Compound; Symmetry; Case; Functional; Remark; ω_max(Γ) [1/cm]; expt.
ordered Sr₀.₅Ca₀.₅TiN₂; #99; -; PBEsol; without LO-TO splitting; 824; -
CBrN; R3m; -; rVV10; without LO-TO splitting; 2158; CBrN (Pmmn): highest zone-centre phonon = 2190 cm⁻¹ (polycrystal, 78 K, Raman)
double perovskite Ba₂CdWO₆; #225; -; LDA+U; without LO-TO splitting; 865; highest zone-centre phonon = 845 cm⁻¹ (powder, Raman)
YRh₂B₂C; #139; at 20 gigapascals; PBEsol; without LO-TO splitting; 1421; -